First-principles data

Task: estimate the GGA-PBEsol result for ordered Hg0.5Zn0.5Te [I-42d].
Answer: shear modulus (Hill average) 18.61 GPa, Young's modulus (Hill average) 49.22 GPa, elastic constant C11 61.77 GPa, elastic constant C12 38.67 GPa, elastic constant C13 38.42 GPa and elastic constant C33 60.91 GPa

Q: What does r²SCAN give for a S substitutional on B in AlB2-type ZrB2 (1/16 substitution)?
A: The density of states within about 0.4 eV of the Fermi level is 0.250 states/eV per atom.

Task: estimate the HSE result for the (010) surface of CuCd2InSe4 [Cm] (8.4 Å film).
Answer: calculated band gap 1.71 eV
In the lab, bulk CuCd2InSe4 (alloy, F-43m) shows a band gap of 1.05 eV.

Q: What does r²SCAN give for the (110) surface of Mn2CoSb [F-43m] (4.2 Å film) (remark: doubtful: it includes the strain energy of another functional's geometry)?
A: The surface energy is 0.41 J/m2.

Q: What does r²SCAN+rVV10 give for neutral H at an interstitial site in SrFeCr2O8 [P-3m1] (36-atom host supercell)?
A: The density of states within about 0.4 eV of the Fermi level is 0.259 states/eV per atom, the spin polarisation near the Fermi level is -78.29 %, the net spin moment of the cell is 13.01 μB and the largest spin moment on one atom is 3.786 μB.

Q: What does r²SCAN+D3(BJ)-ATM+SOC give for a Ti substitutional on Si in A15 Mo3Si [Pm-3n] (1/8 substitution)?
A: The density of states within about 0.4 eV of the Fermi level is 0.493 states/eV per atom.

Q: What does PET-OMat-S (machine-learned potential) give for a Fe substitutional on Al in YIrAl4Si2 [P4/mmm] (1/16 substitution)?
A: The substitution energy is 0.48 eV.

Q: What does LDA give for Cs2Te3 [Immm]?
A: The calculated widest gap near the Fermi level is 0.511 eV and the calculated gap between filled and empty levels is 0.511 eV.

Task: estimate the r²SCAN result for an O substitutional on N (site 1 of 3) in ordered Zr0.125Ti0.875N [Cmmm] (1/16 substitution).
Answer: substitution energy -1.68 eV

Task: estimate the r²SCAN+D3(BJ) result for TaMoSSe3 [P3m1].
Answer: density of states within about 0.4 eV of the Fermi level 0.337 states/eV per atom

Q: What does r²SCAN give for UPtSn [P-62m]?
A: The density of states within about 0.2 eV of the Fermi level is 0.835 states/eV per atom, the spin polarisation near the Fermi level is 62.12 % and the largest spin moment on one atom is 2.628 μB.

Task: estimate the GGA-PBEsol result for a neutral Ge vacancy (site 2 of 2) in LuGe2TaO8 [I-4] (24-atom cell, from the pure elements).
Answer: formation energy 10.79 eV

Q: What does HISS give for Hf6PtSe2 [P-62m]?
A: The calculated band gap is 0.00 eV.

Task: estimate the r²SCAN+SOC result for a Zn substitutional on Al (next to 12 Ag) in Ag7Al3 [P-1] (1/9 substitution) (remark: doubtful: it includes the strain energy of another functional's geometry).
Answer: substitution energy 0.05 eV

Task: estimate the r²SCAN result for an Ag substitutional on Ti (6-fold site) in Ti2Ni [Fd-3m] (1/16 substitution).
Answer: density of states within about 0.4 eV of the Fermi level 1.236 states/eV per atom

Q: What does HSE give for the (001) Cs2PuO2Cl4 surface [C2/m] (11.8 Å slab)?
A: The largest spin moment on one atom is 1.671 μB.

Task: estimate the optPBE-vdW result for a Ga substitutional on Zn in BaZnP2O7 [P-1] (1/4 substitution).
Answer: calculated widest gap near the Fermi level 2.783 eV and calculated gap between filled and empty levels 0.619 eV

Q: What does HISS give for the (101) Nb5VW4 surface [P4/mmm] (9.4 Å slab) (remark: doubtful: it includes the strain energy of another functional's geometry)?
A: The surface energy is 3.43 J/m2.

Q: What does r²SCAN give for the (11-20) SrIrNiZn surface [R3m] (4.2 Å slab)?
A: The mean distance to the nearest neighbour is 2.489 Å, the distance between the film's outermost nuclei is 2.675 Å and the shortest distance between two atoms is 2.274 Å.

Q: What does GGA-PBEsol give for the (010) surface of Ag2CdSiS3Se [Cm] (7.8 Å film)?
A: The ionization potential is 6.01 eV.

Q: What does PET-MAD-S 1.6 (machine-learned potential) give for AgBC4P2N2 [Cmm2] (remark: doubtful: the cell and its end members may not have kept one structure)?
A: The energy of mixing from AgBC4N4 and AgBC4P4 in the P-43m structure is -35.17 meV/atom.

Task: estimate the GAM result for the (100) Co2PtPd surface [P4/nmm] (6.6 Å slab).
Answer: work function 4.56 eV

Q: What does r²SCAN give for an Au substitutional on Mg (site 3 of 3) in Mg9In4 [I4/m] (1/27 substitution)?
A: The substitution energy is -0.65 eV.

Task: estimate the r²SCAN result for Hf3Si2 [P4/mbm].
Answer: lattice constant a 7.001 Å and lattice constant c 3.660 Å
Measurements on Hf3Si2 (P4/mbm) find a = 7 Å (U3Si2 type).

Task: estimate the PET-OMat-S (machine-learned potential) result for LaTiIr2Ga [I-4m2].
Answer: bulk modulus 131 GPa

Task: estimate the DD-r²SCANH+SOC result for neutral Sb on the P site in ordered AlP0.25Sb0.75 [R3m] (32-atom host supercell).
Answer: calculated widest gap near the Fermi level 0.945 eV and calculated gap between filled and empty levels 0.945 eV

Task: estimate the r²SCAN result for Rb2BaCd2Se4 [C2/m].
Answer: electron effective mass 0.25 m_e

Task: estimate the LDA result for a Li substitutional on Cu in UCuAs2 [P4/nmm] (1/8 substitution).
Answer: density of states within about 0.4 eV of the Fermi level 1.639 states/eV per atom, spin polarisation near the Fermi level 73.60 %, net spin moment of the cell 17.19 μB and largest spin moment on one atom 1.872 μB

Q: What does GGA-PBEsol give for the (100) TiNiGe2 surface [P4/nmm] (5.5 Å slab)?
A: The work function is 4.56 eV.

Task: estimate the vdW-DF-C09 result for a (100)-oriented film of Pt2Pd2Sn (~9 Å thick ({100} of the parent tetragonal lattice)).
Answer: density of states within about 0.2 eV of the Fermi level 0.705 states/eV per atom

Task: estimate the LDA result for neutral Al on the As site in Ga3AlAs2Sb2 [Cmm2] (32-atom host supercell) (remark: doubtful).
Answer: net spin moment of the cell 0.291 μB and largest spin moment on one atom 0.017 μB

Task: estimate the LDA result for a neutral vacant Ti site in TiVSi4 [C2/m] (36-atom host supercell).
Answer: density of states within about 0.4 eV of the Fermi level 0.412 states/eV per atom